{"compound": "SiGe", "space_group": "P3m1, no. 156", "system": "at 4 GPa", "method": "PBE", "mean atomic volume [A^3/atom]": 21}
{"compound": "Sc2AlGaO6", "space_group": "Cm, no. 8", "system": "ε_biax = +2.4% in the (010) plane, all other strains zero", "method": "PBE", "electron effective mass m* [m0]": 0.52}
{"compound": "hexagonal close-packed tin", "method": "PBE", "electronic density of states near the Fermi level (within about 0.2 eV) [states/eV per atom]": 0.539, "direction-averaged Drude plasma frequency [eV]": 9.854, "intraband plasma frequency ωp (E ∥ ab) [eV]": 9.723, "Drude ħω_p (c-axis component) [eV]": 10.11, "direction-averaged resistivity scaling figure of merit (ρ0λ) [10⁻¹⁶ Ω m²]": 7.154, "basal-plane ρλ [10⁻¹⁶ Ω m²]": 7.407}
{"compound": "TaNbP2", "space_group": "P-6m2, no. 187", "system": "at 4 GPa", "method": "r2SCAN+rVV10", "minimum optical phonon frequency ω_min at the Γ point (imaginary modes negative) [cm⁻¹]": 193.0}
{"compound": "AlGa2N3", "space_group": "Imm2, no. 44", "method": "revPBE", "remark": "doubtful: it includes the strain energy of another functional's geometry", "configurational energy (Cc ordering taken as zero) [meV per atom]": 0.422}
{"compound": "RhAl3", "space_group": "Pm-3m, no. 221", "system": "+2% [111] uniaxial strain, lateral dimensions fixed", "method": "rev-vdW-DF2", "electronic density of states near the Fermi level (within about 0.2 eV) [states/eV per atom]": 0.325, "mean Fermi speed [10⁵ m/s]": 6.265, "energy relative to the unstrained structure [meV per atom]": 3.181, "stress along the uniaxial loading direction (positive for tension) [GPa]": 3.341}
{"compound": "In2CO", "space_group": "P-6m2, no. 187", "method": "MACE-MPA-0 (machine-learned potential)", "remark": "without LO-TO splitting", "top zone-centre optical mode [cm⁻¹]": 310}
{"compound": "Sc2BiFeO6", "space_group": "R3, no. 146", "method": "PBEsol", "unit cell dimension a [Å]": 5.428, "cell parameter along the c axis [Å]": 14.22, "density ρ [g/cm^3]": 6.190, "nearest-neighbor distance averaged over all atoms [Å]": 2.043}
{"compound": "MoSb2", "space_group": "Pnnm", "method": "LDA", "mean atomic volume [A^3/atom]": 23}
{"compound": "molybdenum disulphide", "system": "sheet", "method": "PBE", "theoretical minimum vertical band gap [eV]": 1.676}
{"compound": "niobium diselenide", "system": "sheet, ε_biax = -2.4% in plane", "method": "PBEsol", "remark": "without LO-TO splitting", "top zone-centre optical mode [cm⁻¹]": 311}
{"compound": "Zn3TlPAs2", "space_group": "P-6m2, no. 187", "system": "(0001)-plane biaxial strain: -1%", "method": "r²SCAN", "strain along the (0001) plane normal [%]": 0.542}
{"compound": "LaScMn2O6", "space_group": "P-3m1, no. 164", "system": "cell parameters taken from LuScMn2O6", "method": "PBE", "total magnetic moment per atom [μB/atom]": 0.8}
{"compound": "β-silicon nitride", "measured": "volume = 10.40 Å³/atom (295 K, diffraction)", "method": "PBEsol", "mean atomic volume [A^3/atom]": 11}
{"compound": "ZrPtS4", "space_group": "C2/m, no. 12", "method": "r2SCAN+rVV10", "theoretical minimum vertical band gap [eV]": 0.998}
{"compound": "TaSiC2", "space_group": "P63mc, no. 186", "system": "(0001)-plane biaxial strain: +1.5%", "method": "PBEsol", "unit cell dimension a [Å]": 3.238, "cell parameter along the c axis [Å]": 10.96, "density ρ [g/cm^3]": 7.779, "nearest-neighbor distance averaged over all atoms [Å]": 1.968, "shortest Ta–X distance (X in the first shell) [Å]": 2.051, "distance from Ta to its farthest first-shell neighbor [Å]": 2.144}
{"compound": "Sr2FeNiO6", "space_group": "Fm-3m, no. 225", "method": "PBEsol", "electronic density of states near the Fermi level (within about 0.2 eV) [states/eV per atom]": 0.409, "spin polarization near EF [%]": -52.63, "max. atomic spin moment ms [μB]": 2.492}
{"compound": "Cs2Pb2Br3I3", "space_group": "Pmmm, no. 47", "method": "PBEsol", "electron effective mass m* [m0]": 0.15}
{"compound": "hcp palladium", "measured": "Pd (Fm-3m): Poisson's ratio = 0.393 (polycrystal, 291 K, cast), longitudinal speed of sound = 4.68 km/s (polycrystal), transverse speed of sound = 1.958 km/s (298 K, quasi-isotropic)", "method": "PBE", "elastic stiffness coefficient c13 [GPa]": 121.9, "elastic stiffness coefficient c33 [GPa]": 254.1, "elastic stiffness coefficient c44 [GPa]": 27.84, "Poisson's ratio (Hill)": 0.397, "polycrystalline longitudinal sound velocity [km/s]": 4.397, "S-wave velocity of the polycrystalline material [km/s]": 1.821}
{"compound": "VNbCSi", "space_group": "R3m, no. 160", "system": "ε_biax = -1.5% in the (0001) plane, all other strains zero", "method": "LDA", "electronic density of states near the Fermi level (within about 0.2 eV) [states/eV per atom]": 0.920, "mean Fermi speed [10⁵ m/s]": 3.380}
{"compound": "W2VN3", "space_group": "C2/m, no. 12", "method": "PBE", "remark": "doubtful: it includes the strain energy of another functional's geometry", "formation energy per atom [eV per atom]": -0.4}
{"compound": "PbNi3S4", "space_group": "Pmmm", "method": "LDA", "density ρ [g/cm^3]": 5.983, "nearest-neighbor distance averaged over all atoms [Å]": 2.224, "unit cell dimension a [Å]": 3.288, "unit-cell edge length b [Å]": 3.426, "cell parameter along the c axis [Å]": 12.60, "mean Ni-site bond distance (CN = 4) [Å]": 2.151}
{"compound": "In2AlPSb2", "space_group": "P3m1, no. 156", "method": "PW91", "remark": "without LO-TO splitting", "top zone-centre optical mode [cm⁻¹]": 314}
{"compound": "LuAuAl", "space_group": "F-43m, no. 216", "method": "PBEsol", "formation energy per atom [eV per atom]": -0.6}